{"formula": "In4GaB2Sb7", "sg": "Imm2, no. 44", "xc": "PBEsol", "formation energy [eV/atom]": 0.2}
{"formula": "Mn2FeZnC", "sg": "P4/mmm", "xc": "PBEsol", "formation energy [eV/atom]": 0.0}
{"formula": "intermetallic SrIrIn2", "sg": "Cmcm, no. 63", "xc": "PBEsol", "formation energy [eV/atom]": -0.4}
{"formula": "yttrium iron ruthenium germanide Y2Fe3RuGe4", "sg": "C222, no. 21", "xc": "PBEsol", "formation energy [eV/atom]": -0.6}
{"formula": "LiNbO3-type LiTaO3", "xc": "LDA", "remark": "doubtful: it includes the strain energy of another functional's geometry", "formation energy [eV/atom]": -3.0, "lab value": "formation enthalpy -1416 kJ/mol (rhombohedral, powder, 298 K, oxide melt solution calorimetry with thermochemical cycle)"}
{"formula": "Co4CN", "sg": "Fdd2, no. 43", "xc": "PBEsol", "formation energy [eV/atom]": -0.1}
{"formula": "titanium gold boride TiAuB", "sg": "P-3m1, no. 164", "xc": "PBEsol", "formation energy [eV/atom]": -0.7}
{"formula": "Zr3S4Te2", "sg": "P3m1, no. 156", "xc": "LDA", "remark": "doubtful: it includes the strain energy of another functional's geometry", "formation energy [eV/atom]": -1.4}
{"formula": "La3LuPt4Sn2", "sg": "Amm2", "xc": "r²SCAN", "formation energy [eV/atom]": -1.2}
{"formula": "intermetallic TaPt6Sn", "sg": "P4/mmm, no. 123", "xc": "PBEsol", "formation energy [eV/atom]": -0.5}
{"formula": "Hf2AuNiCu2In2", "sg": "P-4m2, no. 115", "xc": "r2SCAN+rVV10", "formation energy [eV/atom]": -0.3}
{"formula": "Ag3AuSe2", "sg": "R32", "xc": "LDA", "formation energy [eV/atom]": 0.0, "lab value": "Ag3AuSe2 (I4132): formation enthalpy -77 kJ/mol (at 298 K, by galvanic cell measurements)"}